[a constant relaxation time in r²SCAN with spin-orbit coupling] Bi2Cs2Pd (Cmcm), temperature: 300, doping: 20: n-type Seebeck coefficient S (CRTA, n = 10²⁰ cm⁻³, T = 300 K) = -252 uV/K, thermopower at 300 K for hole doping of 10²⁰ cm⁻³ within the constant scattering time approximation = 257 uV/K
[DD-RSH-CAM with spin-orbit coupling] Ag3CsK2P2 (R-3m): calculated band gap Eg = 2.03 eV
[HSEsol] Ag2GeS3 (Cmc21): formation energy per atom = -0.31 eV per atom; vs experiment: formation enthalpy = -198 kJ/mol, or -0.342 eV/atom (298 K, EMF)
[PBEsol+DMFT at 600 K with a fixed double counting] Mo3Be8Al (R3m): DMFT magnetic-ion character of the band-edge states (lesser of the two edge values, 0 if there is no gap or a broad band defines it) = 0.0 %
[rev-vdW-DF2] ClLuO (P4/nmm): formation energy per atom = -3.18 eV per atom; vs experiment: ClLuO (R-3m): formation enthalpy = -981 kJ/mol (powder, 298 K, oxide melt drop solution calorimetry)
[r²SCAN+rVV10] BHO2 (Cmc21): exfoliation energy normalised by in-plane area = 72.3 meV Å⁻²
[GGA-PBE] CaRh2Si2 (I4/mmm): formation energy per atom = -0.98 eV per atom
[GGA-PBE] F3Pb (R-3): formation energy per atom = -2.05 eV per atom